DFT results

| Formula | Space group | Case | Functional | Remark | Result | lab value |
|---|---|---|---|---|---|---|
| hexagonal BrCl2K | P63/mmc, hexagonal | on the lattice of RbBrCl2 | LDA | - | calculated direct gap Eg,dir 2.149 eV | - |
| monoclinic AlAsInP | Cc, monoclinic | - | r²SCAN50 | - | calculated direct gap Eg,dir 4.189 eV | - |
| tetragonal AuO4Sb | I-4, tetragonal | - | HSEsol | - | calculated direct gap Eg,dir 3.890 eV; direction-averaged hole mass mh (harmonic mean) 2.211 m₀ | - |
| Mg5SSe4 | I4/mmm | +1.5% biaxial strain in the (001) plane | LDA | - | calculated direct gap Eg,dir 1.814 eV | - |
| monoclinic Al2BN3 | Cc, monoclinic | - | r²SCAN | - | calculated direct gap Eg,dir 3.893 eV | - |
| orthorhombic Al4AsPSb2 | Amm2, orthorhombic | - | r²SCANh | - | calculated direct gap Eg,dir 1.453 eV | - |
| orthorhombic CdMgSe2Te4Zn4 | C222, orthorhombic | - | r²SCAN | - | calculated direct gap Eg,dir 1.655 eV | - |
| monoclinic BiCaSe3 | C2/m, monoclinic | - | HSE06 | - | calculated direct gap Eg,dir 1.794 eV | - |
| tetragonal AlInP2 | P-4m2, tetragonal | +2% biaxial strain in the (001) plane | HSE06 | - | calculated direct gap Eg,dir 2.444 eV | Al0.5In0.5P (alloy, F-43m): smallest direct gap = 2.61 eV (film, 6e+17 carriers per cm³, p-type cladding layer in laser structure, photoreflectance) |
| rhombohedral lead(II) titanate | R3m, rhombohedral | - | rMS-RPBEl | - | calculated direct gap Eg,dir 2.529 eV | - |
| K2NiF4-type dibarium stannate | - | +1.6% biaxial strain in the (001) plane, other dimensions held | r²SCAN+rVV10 | - | calculated direct gap Eg,dir 3.548 eV | - |
| monoclinic BiCs2LaTe4 | P2/m, monoclinic | - | WC | - | calculated direct gap Eg,dir 1.555 eV | - |
| Zn2CdS2Se | P3m1 | - | HSE06 | doubtful | calculated direct gap Eg,dir 1.167 eV | - |
| monoclinic AlAuCdS3 | Cm, monoclinic | - | DD-r²SCANH | - | calculated direct gap Eg,dir 1.827 eV | - |
| cinnabar cadmium(II) telluride | P3121, trigonal | - | HSE06 | - | calculated direct gap Eg,dir 1.015 eV | CdTe (cubic, F-43m): band gap = 1.45 eV |
| RbNa2SbSeS3 | Cm | - | PBEsol | - | calculated direct gap Eg,dir 1.908 eV | - |
| orthorhombic AsAuCs2 | Cmcm, orthorhombic | - | LDA | doubtful: it relaxed to a cell whose proportions differ from the given one's by over 8% | calculated direct gap Eg,dir 0.765 eV | - |
| tetragonal MgO2Zn | P-4m2, tetragonal | - | PBEsol | - | calculated direct gap Eg,dir 1.883 eV | MgO2Zn (alloy, P63mc): band gap = 4.5 eV (film) |
| monoclinic SSe3Zr2 | C2/m, monoclinic | - | HSE03 | - | calculated direct gap Eg,dir 0.944 eV | - |
| HgSb2Se2Cl2 | C2/m | +2.4% biaxial strain in the (001) plane | GW (G0W0 from PBE) | - | calculated direct gap Eg,dir 1.756 eV | - |
| CsRbS | P63/mmc | - | HSE06 | - | calculated direct gap Eg,dir 3.487 eV | - |
| orthorhombic titanium(IV) oxide | Pmn21, orthorhombic | on the lattice of HfO2 | HSE06 | - | calculated direct gap Eg,dir 3.591 eV | unstrained TiO2 (anatase, I41/amd): smallest direct gap = 3.98 eV (experiment quoted from earlier work) |
| tetragonal CdMgTe2 | P-4m2, tetragonal | +3% biaxial strain in the (001) plane, other dimensions held | HSE06 | - | calculated direct gap Eg,dir 2.039 eV | - |
| tetragonal Ge3S8Sn | P-4, tetragonal | - | MVS | - | calculated direct gap Eg,dir 3.275 eV | - |
| orthorhombic Se4SnTi | P2221, orthorhombic | on the lattice of TiSnS4 | ωB97X | - | calculated direct gap Eg,dir 6.152 eV | - |
| rhombohedral Cd7S2Se2Te3 | R3m, rhombohedral | - | HSE06 | - | calculated direct gap Eg,dir 0.852 eV | - |
| BeCd2O3 | Imm2 | -2.4% biaxial strain in the (001) plane | DD-RSH-CAM | - | calculated direct gap Eg,dir 2.910 eV | - |
| tetragonal GeSi3Sn2 | I-4m2, tetragonal | - | LDA | - | calculated direct gap Eg,dir 0.199 eV | - |
| R-diniobium pentoxide | - | - | HSE06 | - | calculated direct gap Eg,dir 4.540 eV | Nb2O5 (orthorhombic T-phase, Pbam): band gap = 3.42 eV (powder, UV-vis spectroscopy) |
| rhombohedral Cd4STe4Zn | R3m, rhombohedral | - | HSE06 | - | calculated direct gap Eg,dir 1.171 eV | - |
| monoclinic Nb2O8SnSr | C2/m, monoclinic | - | LDA | - | calculated direct gap Eg,dir 4.160 eV | - |
| orthorhombic CuGaSTe | I212121, orthorhombic | on the lattice of CuAlSTe | HSE06 | - | calculated direct gap Eg,dir 1.356 eV | - |